DFT results

r2SCAN run on Ti3ZnGa2 (P4/mmm) finished: modulus of elasticity in shear = 73.4 GPa, tensile modulus = 183 GPa, Poisson's ratio (μ) = 0.25, density ρ = 6.23 g/cm³, bulk modulus of elasticity = 122 GPa, universal anisotropy index A^U = 0.91
r2SCAN run on BaLa4Ag5 (P4/mmm) finished: modulus of elasticity in shear = 16.8 GPa, tensile modulus = 45.0 GPa, Poisson's ratio (μ) = 0.34, density ρ = 7.09 g/cm³, bulk modulus of elasticity = 47.4 GPa, universal anisotropy index A^U = 0.21
r2SCAN run on Ni6AlB2 (Immm) finished: modulus of elasticity in shear = 95.9 GPa, tensile modulus = 252 GPa, Poisson's ratio (μ) = 0.31, density ρ = 7.75 g/cm³, bulk modulus of elasticity = 224 GPa, universal anisotropy index A^U = 0.13
r2SCAN run on Sr2PtSn2 (C2/m) finished: modulus of elasticity in shear = 26.3 GPa, tensile modulus = 67.3 GPa, Poisson's ratio (μ) = 0.28, density ρ = 7.03 g/cm³, bulk modulus of elasticity = 49.8 GPa, universal anisotropy index A^U = 0.40
r2SCAN+rVV10 run on Ba5P5I3 (C2/m) finished: modulus of elasticity in shear = 15.3 GPa, tensile modulus = 39.3 GPa, Poisson's ratio (μ) = 0.29, density ρ = 4.45 g/cm³, bulk modulus of elasticity = 31.0 GPa, universal anisotropy index A^U = 1.2
r2SCAN+rVV10 run on K2Cd(SeCN)4·2H2O (C2/c) finished: modulus of elasticity in shear = 6.1 GPa, tensile modulus = 16.2 GPa, Poisson's ratio (μ) = 0.31, density ρ = 2.83 g/cm³, bulk modulus of elasticity = 14.3 GPa, universal anisotropy index A^U = 0.81
r2SCAN run on Mo5Cr3 (Cmmm) finished: modulus of elasticity in shear = 117 GPa, tensile modulus = 300 GPa, Poisson's ratio (μ) = 0.28, density ρ = 9.26 g/cm³, bulk modulus of elasticity = 225 GPa, universal anisotropy index A^U = 0.29
r2SCAN run on Pt4CuAu (P4/mmm) finished: modulus of elasticity in shear = 49.2 GPa, tensile modulus = 138 GPa, Poisson's ratio (μ) = 0.40, density ρ = 19.2 g/cm³, bulk modulus of elasticity = 227 GPa, universal anisotropy index A^U = 1.7
r2SCAN+rVV10 run on Ni2RhTe6 (P-31m) finished: modulus of elasticity in shear = 25.3 GPa, tensile modulus = 65.6 GPa, Poisson's ratio (μ) = 0.29, density ρ = 7.84 g/cm³, bulk modulus of elasticity = 45.8 GPa, universal anisotropy index A^U = 1.7
r2SCAN run on V5Rh6Ge (Immm) finished: modulus of elasticity in shear = 112 GPa, tensile modulus = 289 GPa, Poisson's ratio (μ) = 0.29, density ρ = 9.61 g/cm³, bulk modulus of elasticity = 225 GPa, universal anisotropy index A^U = 0.48
r2SCAN+rVV10 run on C16H17NO2S (P21) finished: modulus of elasticity in shear = 3.8 GPa, tensile modulus = 10.3 GPa, Poisson's ratio (μ) = 0.35, density ρ = 1.38 g/cm³, bulk modulus of elasticity = 10.9 GPa, universal anisotropy index A^U = 0.78
r2SCAN run on Rb3ScV2O8 (P-3m1) finished: modulus of elasticity in shear = 29.8 GPa, tensile modulus = 76.0 GPa, Poisson's ratio (μ) = 0.28, density ρ = 3.83 g/cm³, bulk modulus of elasticity = 53.1 GPa, universal anisotropy index A^U = 2.2
r2SCAN run on PdAg2Zn6 (P-62m) finished: modulus of elasticity in shear = 14.5 GPa, tensile modulus = 41.6 GPa, Poisson's ratio (μ) = 0.43, density ρ = 8.79 g/cm³, bulk modulus of elasticity = 104 GPa, universal anisotropy index A^U = 4.5
r2SCAN run on LaHfCu (P4/nmm) finished: modulus of elasticity in shear = 29.1 GPa, tensile modulus = 75.7 GPa, Poisson's ratio (μ) = 0.30, density ρ = 9.15 g/cm³, bulk modulus of elasticity = 62.9 GPa, universal anisotropy index A^U = 0.45
r2SCAN run on Sc2CuGa8 (P4/mmm) finished: modulus of elasticity in shear = 36.8 GPa, tensile modulus = 96.6 GPa, Poisson's ratio (μ) = 0.31, density ρ = 6.42 g/cm³, bulk modulus of elasticity = 84.9 GPa, universal anisotropy index A^U = 0.17
r2SCAN run on SrNiSnGe2 (I4mm) finished: modulus of elasticity in shear = 35.0 GPa, tensile modulus = 90.9 GPa, Poisson's ratio (μ) = 0.30, density ρ = 6.52 g/cm³, bulk modulus of elasticity = 75.8 GPa, universal anisotropy index A^U = 0.11
r2SCAN run on Ca2PtAu3Al4 (P-4m2) finished: modulus of elasticity in shear = 24.9 GPa, tensile modulus = 68.4 GPa, Poisson's ratio (μ) = 0.38, density ρ = 8.19 g/cm³, bulk modulus of elasticity = 89.9 GPa, universal anisotropy index A^U = 0.95
r2SCAN run on Ba2Mg(BO3)2 (R-3m) finished: modulus of elasticity in shear = 26.9 GPa, tensile modulus = 73.9 GPa, Poisson's ratio (μ) = 0.37, density ρ = 5.05 g/cm³, bulk modulus of elasticity = 88.4 GPa, universal anisotropy index A^U = 12
r2SCAN+U run on Sr2Fe2O5 (Fmmm) finished: modulus of elasticity in shear = 54.2 GPa, tensile modulus = 142 GPa, Poisson's ratio (μ) = 0.31, density ρ = 4.94 g/cm³, bulk modulus of elasticity = 120 GPa, universal anisotropy index A^U = 0.29
r2SCAN run on tetragonal PdO (P42/mmc) finished: modulus of elasticity in shear = 36.4 GPa, tensile modulus = 102 GPa, Poisson's ratio (μ) = 0.41, density ρ = 8.13 g/cm³, bulk modulus of elasticity = 172 GPa, universal anisotropy index A^U = 2.2; vs lab value: density = 8.3 g/cm³
r2SCAN run on B2 TmZn finished: modulus of elasticity in shear = 41.5 GPa, tensile modulus = 104 GPa, Poisson's ratio (μ) = 0.26, density ρ = 9.15 g/cm³, bulk modulus of elasticity = 72.1 GPa, universal anisotropy index A^U = 0.73; vs lab value: shear modulus = 38.1 GPa (single crystal, 300 K, Hill average of measured single-crystal elastic constants), Young's modulus = 97 GPa (single crystal, 300 K, Hill average of measured single-crystal elastic constants), Poisson's ratio = 0.27 (single crystal, 300 K, Hill average of measured single-crystal elastic constants), bulk modulus = 70.7 GPa (300 K)
r2SCAN+rVV10 run on Sr2Ag2BiAs (P-6m2) finished: modulus of elasticity in shear = 28.5 GPa, tensile modulus = 71.5 GPa, Poisson's ratio (μ) = 0.25, density ρ = 6.90 g/cm³, bulk modulus of elasticity = 44.6 GPa, universal anisotropy index A^U = 0.38
r2SCAN run on MgAl2O4 (R3m) finished: modulus of elasticity in shear = 109 GPa, tensile modulus = 277 GPa, Poisson's ratio (μ) = 0.27, density ρ = 3.58 g/cm³, bulk modulus of elasticity = 200 GPa, universal anisotropy index A^U = 0.94; vs lab value: MgAl2O4 (cubic, Fd-3m): Poisson's ratio = 0.268 (polycrystal, 293 K, isotropic average from single-crystal data); MgAl2O4 (spinel, Fd-3m): shear modulus = 109 GPa, Young's modulus = 238 GPa (ceramic, 5% porosity), density = 3.6 g/cm³ (298 K), bulk modulus = 197.9 GPa (298 K, adiabatic, from single-crystal constants)
r2SCAN run on LiSb3O4Br2 (Amm2) finished: modulus of elasticity in shear = 28.4 GPa, tensile modulus = 72.2 GPa, Poisson's ratio (μ) = 0.27, density ρ = 5.61 g/cm³, bulk modulus of elasticity = 47.1 GPa, universal anisotropy index A^U = 2.4
r2SCAN run on SrNi3B (Imma) finished: modulus of elasticity in shear = 50.5 GPa, tensile modulus = 131 GPa, Poisson's ratio (μ) = 0.29, density ρ = 6.22 g/cm³, bulk modulus of elasticity = 106 GPa, universal anisotropy index A^U = 0.42
r2SCAN run on Fe3Co (P4/nmm) finished: modulus of elasticity in shear = 87.7 GPa, tensile modulus = 228 GPa, Poisson's ratio (μ) = 0.30, density ρ = 8.14 g/cm³, bulk modulus of elasticity = 188 GPa, universal anisotropy index A^U = 0.79
r2SCAN run on Rb2SeOF4 (Cmcm) finished: modulus of elasticity in shear = 12.6 GPa, tensile modulus = 32.6 GPa, Poisson's ratio (μ) = 0.30, density ρ = 3.92 g/cm³, bulk modulus of elasticity = 25.1 GPa, universal anisotropy index A^U = 0.79
r2SCAN run on SrPdSn2 (Cmcm) finished: modulus of elasticity in shear = 25.9 GPa, tensile modulus = 68.1 GPa, Poisson's ratio (μ) = 0.32, density ρ = 6.81 g/cm³, bulk modulus of elasticity = 60.0 GPa, universal anisotropy index A^U = 0.38
r2SCAN run on DyMn12 (I-4m2) finished: modulus of elasticity in shear = 61.4 GPa, tensile modulus = 141 GPa, Poisson's ratio (μ) = 0.15, density ρ = 6.61 g/cm³, bulk modulus of elasticity = 67.2 GPa, universal anisotropy index A^U = 0.32
r2SCAN run on PtAuZn2 (Pmmm) finished: modulus of elasticity in shear = 45.1 GPa, tensile modulus = 124 GPa, Poisson's ratio (μ) = 0.37, density ρ = 14.6 g/cm³, bulk modulus of elasticity = 164 GPa, universal anisotropy index A^U = 0.52
r2SCAN+U run on MnTiO4 (P21/c) finished: modulus of elasticity in shear = 123 GPa, tensile modulus = 315 GPa, Poisson's ratio (μ) = 0.28, density ρ = 4.68 g/cm³, bulk modulus of elasticity = 233 GPa, universal anisotropy index A^U = 1.7
r2SCAN run on Cr2Fe3Ge2 (R3m) finished: modulus of elasticity in shear = 56.0 GPa, tensile modulus = 145 GPa, Poisson's ratio (μ) = 0.29, density ρ = 7.41 g/cm³, bulk modulus of elasticity = 113 GPa, universal anisotropy index A^U = 2.6